Volume: calculated and measured

Y5Co5Ga (Cmcm). Calculations give 19.82 Å³/atom with r2SCAN, 19.22 Å³/atom with PBE and 19.56 Å³/atom with r2SCAN+rVV10. Experiment gives 19.80 Å³/atom (diffraction).

Gd2Si2O7 (P-1). Calculations give 12.33 Å³/atom with r2SCAN. In the lab it is 12.29 Å³/atom (diffraction).

V3Pt (Pm-3m). Calculations give 14.04 Å³/atom with PBE, 13.63 Å³/atom with PBEsol and 13.27 Å³/atom with LDA. Measurements give 15.04 Å³/atom (diffraction).

C6H6N4Ni (Pbcn). Calculations give 9.62 Å³/atom with r2SCAN+rVV10. In the lab it is 9.98 Å³/atom (293 K, diffraction).

melilite-type La2Be2GeO7. Calculations give 12.2 Å³/atom with r2SCAN and 12.13 Å³/atom with HSE06. In the lab it is 12.26 Å³/atom (diffraction).

GdScO3 (Pnma). Calculations give 12.75 Å³/atom with PBE, 11.94 Å³/atom with LDA and 12.5 Å³/atom with PBE0. Measurements give 12.47 Å³/atom (diffraction).

La2CuO4 (Cmce). Calculations give 14 Å³/atom with PBE, 13.62 Å³/atom with r2SCAN and 13.61 Å³/atom with HSE06. Measurements give 13.58 Å³/atom (diffraction) and 13.63 Å³/atom (diffraction).

AgHC2O2 (P21/c). Calculations give 10.72 Å³/atom with r2SCAN+rVV10. In the lab it is 11.26 Å³/atom (293 K, diffraction).

K3Sb4O10(BO3) (P-1). Calculations give 14.35 Å³/atom with r2SCAN. Experiment gives 14.25 Å³/atom (diffraction).

Ba3BiRu2O9 (C2/c). Calculations give 15.11 Å³/atom with r2SCAN. Experiment gives 15.02 Å³/atom (293 K, diffraction).

K3FeO3 (C2/m). Calculations give 18.39 Å³/atom with PBE, 17.71 Å³/atom with r2SCAN and 17.35 Å³/atom with r2SCAN+rVV10. In the lab it is 18.04 Å³/atom (diffraction).

PbC4N6 (Pnma). Calculations give 14.84 Å³/atom with r2SCAN. Measurements give 14.69 Å³/atom (293 K, diffraction).